When NiHfSi3 in P2/m ((100)-plane biaxial strain: +1.6%) is calculated with HSE, the volume is 15.0 Å³/atom.

When AgSb2F12 in P-1 is calculated with rVV10, the volume is 14.5 Å³/atom. As measured, AgSb2F12 (P-1) has a volume of 14.65 Å³/atom (diffraction).

When MgIrRhAl in F-43m (+3% biaxial strain in the (001) plane) is calculated with DFT-LDA, the volume is 14.0 Å³/atom.

We ran MACE-MPA-0 (machine-learned potential) on As2S3 in R-3c and found that its volume is 25.3 Å³/atom. In the lab, As2S3 (P21/c) shows a volume of 23.38 Å³/atom (diffraction).

We ran MACE-MPA-0 (machine-learned potential) on Ag3ScAs2O8 in C2/m ((100)-plane biaxial strain: +1.6%) and found that its volume is 14.4 Å³/atom.

We ran PET-OMat-S+D3(BJ) (machine-learned potential) on COS in R3m (at 2 GPa) and found that its volume is 17.8 Å³/atom.

We ran MACE-MPA-0 (machine-learned potential) on CuPtBa2Sb2 in P-6m2 ((0001)-plane biaxial strain: +3%) and found that its volume is 30.9 Å³/atom.

When A15 Mo3Al in Pm-3n (-2% uniaxial strain along [111]) is calculated with EAM (force field), the volume is 16.3 Å³/atom.

We ran BEEF-vdW on InGaAsSb in P4/mmm (at 1.5 GPa) and found that its volume is 24.4 Å³/atom.

We ran GAM on Si7GeSn6 in Imm2 (at 2 GPa) and found that its volume is 26.1 Å³/atom.

When chalcopyrite AgAlSe2 in I-42d (+1% biaxial strain in the (001) plane) is calculated with HSE, the volume is 24.9 Å³/atom. In the lab, unstrained AgAlSe2 (I-42d) shows a volume of 23.83 Å³/atom (diffraction).

We ran SevenNet-l3i5 (machine-learned potential) on ordered Hf0.5Zr0.5SnS4 in C2/m ((001)-plane biaxial strain: +2.4%) and found that its volume is 25.1 Å³/atom.